Formula, Space group, System, Method, Volume [Å³/atom], experimental value
monoclinic ordered W₀.₅Mo₀.₅O₃, "P2₁/m, no. 11", (001) in-plane biaxial strain of -1.5%, SevenNet-0 (machine-learned potential), 14, -
trigonal ordered TiS₁.₅Te₀.₅, "P3m1, no. 156", (0001) in-plane biaxial strain of +1%, PBE+D3(BJ), 20, -
Li2NbBiO6, R3, -, AM05, 12, -
trigonal ZrWMo₄N₆, "P3m1, no. 156", [11̄00] axis strained uniaxially by -1.5%, DFT (r2SCAN), 10, -
monoclinic SnGe₇S₂Se₆, "Pm, no. 6", (001) in-plane biaxial strain of -1.6%, rev-vdW-DF2, 23, -
trigonal ordered Sb₀.₅P₁.₅Al, "P3m1, no. 156", -, DFT (LDA), 23, -
tetragonal ordered Zr₀.₅Ti₀.₅O₂, "I4̄m2, no. 119", (001) in-plane biaxial strain of +1%, DFT (r2SCAN), 13, -
trigonal ScLuO₃, "P3m1, no. 156", (0001) in-plane biaxial strain of +0.8%, DFT (LDA), 11, -
trigonal ordered Cd₀.₅Hg₀.₅Te, "P3m1, no. 156", (0001) in-plane biaxial strain of -1%, TPSS, 36, -
MgS, P63mc, -1.5% biaxial strain in the (0001) plane, DFT-PBEsol, 22, unstrained MgS (Fm-3m): volume = 17.61 Å³/atom (diffraction)
orthorhombic WAl₂B₂, "Imm2, no. 44", -, DFT-PBEsol, 12, -
tetragonal NaZnSb, "P4/nmm, no. 129", -, DFT-PBE, 25, volume = 24.61 Å³/atom (diffraction)
trigonal ordered SnSe₀.₅Te₁.₅, "P3m1, no. 156", -, r2SCAN+rVV10, 30, -
rhombohedral In₅N₂As₃, "R3m, no. 160", [0001] axis strained uniaxially by +1.6%, DFT-PBEsol, 23, -
tetragonal TiNiCu₂Al₈, "P422, no. 89", -, DFT-PBEsol, 15, -
AlB3N2P2, Pmm2, -, rev-vdW-DF2, 13, -
zinc-blende AlP, -, -, RPBE+D4, 20, -
trigonal ordered Ta₀.₅Nb₀.₅N, "P3m1, no. 156", -, DFT (r2SCAN), 13, -
rutile TiO2, P42/mnm, -, DFT (LDA), 10, volume = 10.41 Å³/atom (diffraction)
monoclinic W₂MoTiSi₅, "Cm, no. 8", -, DFT-PBEsol, 14, -
Sc2GaAlO6, Cm, -, MACE-MPA-0 (machine-learned potential), 11, -
Cd2STe, P4/mmm, -, DFT-PBEsol, 24, -
monoclinic PbSi₃C₂Ge₂, "Pm, no. 6", at 20 GPa, DFT (r2SCAN), 14, -
Sr2BiTaO6, P4/mmm, -, DFT-PBE, 16, -
trigonal ordered In₀.₂₅Al₀.₇₅N, "P3m1, no. 156", -, DFT (LDA), 11, -
hexagonal NbMoS₄, "P6̄m2, no. 187", [112̄0] axis strained uniaxially by +0.5%, GFN1-xTB (tight binding), 17, -
rhombohedral GaBAsSb, "R3m, no. 160", -, DFT-PBEsol, 19, -
rhombohedral YAlO₃, "R32, no. 155", at 2 GPa, DFT (r2SCAN), 11, YAlO3 (P63/mmc) at ambient pressure: volume = 12.34 Å³/atom (diffraction)
tetragonal SrTiO₃, "P4mm, no. 99", -, DFT-PBEsol, 12, SrTiO3 (Pm-3m): volume = 11.91 Å³/atom (diffraction)
monoclinic Al₂Cu, "C2/m, no. 12", (001) in-plane biaxial strain of -0.5%, EAM (force field), 13, unstrained Al2Cu (I4/mcm): volume = 14.96 Å³/atom (diffraction)
tetragonal Li₂TaSe₂, "P4̄m2, no. 115", -, DFT (LDA), 19, -
face-centered cubic Au, -, at 6 GPa, DFT-PBEsol, 16, Au (Fm-3m) at ambient pressure: volume = 16.96 Å³/atom (diffraction)